First-principles data

| Compound | Space group | System | Method | Remark | Result | measured |
|---|---|---|---|---|---|---|
| trigonal TiPbS₂Se₂ | P3m1 | under biaxial strain of -0.75% in the (0001) plane | rev-vdW-DF2 | - | lattice constant a 3.654 Å; lattice constant c 11.96 Å; density 5.727 g/cm³; mean distance to the nearest neighbour 2.609 Å; shortest distance from Ti to its first shell of neighbours 2.456 Å; longest distance from Ti to its first shell of neighbours 2.615 Å | - |
| tetragonal AgCuIn | I4mm | - | MACE-MPA-0 (machine-learned potential) | - | bulk modulus 81 GPa | - |
| rutile ZnF2 | P42/mnm | +1.5% shear strain between [001] and [100] | PBE | - | mean distance to the nearest neighbour 2.062 Å; shortest distance from F to its first shell of neighbours 2.062 Å; longest distance from F to its first shell of neighbours 2.078 Å | - |
| SnSi3 | P-4m2 | on the lattice of GeSi3 | PBEsol | - | elastic constant C44 47.05 GPa | - |
| hexagonal ZnSe (zinc monoselenide) | P6₃mc | in the ZnS lattice | LDA | - | computed band gap 1.59 eV | unstrained ZnSe (wurtzite, P63mc): band gap = 2.8 eV (300 K, direct) |
| hexagonal diamond elemental silicon | P6₃/mmc | under biaxial strain of +3.6% in the (0001) plane | LDA | - | energy relative to the unstrained cell 34.60 meV/atom; mean in-plane stress, positive in tension 7.377 GPa | - |
| La3LuO6 | R-3 | - | SCAN | - | computed smallest direct gap 4.310 eV | - |
| tetragonal Cd₂HgS₃ | I-4m2 | +2% biaxial strain in (001), no Poisson relaxation | PBEsol | - | lowest optical phonon at the zone centre (negative if imaginary) 35.72 cm⁻¹ | - |
| tetragonal Pb₂ZnSe₃ | I4/mmm | - | PBE | - | formation energy -0.45 eV per atom | - |
| 2H-tungsten(IV) selenide | - | under biaxial strain of +3.6% in the (0001) plane | PET-OMat-S+D3(BJ) (machine-learned potential) | without LO-TO splitting | highest zone-center phonon frequency 293 cm⁻¹ | unstrained WSe2 (P63/mmc): highest zone-centre phonon = 310 cm⁻¹ (resonant Raman scattering) |
| body-centered cubic titanium | - | - | r2SCAN | - | volume 17.2 Å³ per atom | volume = 17.68 Å³/atom (298 K, diffraction) |
| hexagonal close-packed palladium | - | - | GFN1-xTB (tight binding) | - | bulk modulus 150 GPa | Pd (fcc, Fm-3m): bulk modulus = 190.9 GPa |
| rhombohedral ordered CdSe₀.₅Te₀.₅ | R3m | in the Hg₂SeTe lattice | HSE03 | - | computed smallest direct gap 0.885 eV | - |
| rhombohedral Au₆CdZrSe₆ | R3 | - | PBE | - | hole mass (harmonic mean over directions) 0.759 m_e; shear modulus (Hill average) 8.72 GPa; Young's modulus (Hill average) 23.07 GPa; elastic constant C11 25.55 GPa; elastic constant C12 14.40 GPa | - |
| orthorhombic Ga₃Al₃NAs₅ | Pmm2 | under biaxial strain of -0.8% in the (001) plane | HSE06@PBE | - | computed band gap 1.11 eV | - |
| trigonal ordered Sn₀.₂₅Ge₀.₂₅Si₀.₅O₂ | P321 | P321 atomic arrangement with 0% mixed pairs | PBEsol | - | energy relative to the P3 order 9.252 meV/atom | - |
| beta-tridymite SiO2 | P63/mmc | +1% biaxial strain in the (0001) plane | PBEsol | - | energy relative to the unstrained cell 2.768 meV/atom; mean in-plane stress, positive in tension 2.791 GPa | - |
| monoclinic ordered Hf₀.₆₂₅Zr₀.₃₇₅N | Cm | uniaxial strain ε = -1% along [010] | PBEsol | - | volume 11.5 Å³ per atom | - |
| tetragonal Pb₂SbI | P4/mmm | - | PBE | - | lattice constant a 4.713 Å; lattice constant c 6.528 Å; density 7.594 g/cm³; mean distance to the nearest neighbour 3.264 Å | - |
| monoclinic SnMgGe₂N₄ | Cm | - | PBEsol | - | volume 13.3 Å³ per atom | - |
| CuFe2Co2Ni7 | P-4m2 | - | MS2 | - | computed band gap 0.00 eV | - |
| hexagonal AgAuSc₂O₄ | P-6m2 | in the AgAuIn₂O₄ lattice | PBEsol | - | mean distance to the nearest neighbour 2.110 Å; mean distance from the Sc site to its 6 nearest neighbours 2.157 Å | - |
| orthorhombic ZrGeO₄ (zirconium orthogermanate) | Cmmm | in the ZrSiO₄ lattice | HSE06@PBE | - | computed band gap 3.53 eV | - |
| Al3PAsSb | Cm | on the lattice of Ga3PAsSb | PBE+D4 | - | computed band gap 0.88 eV | - |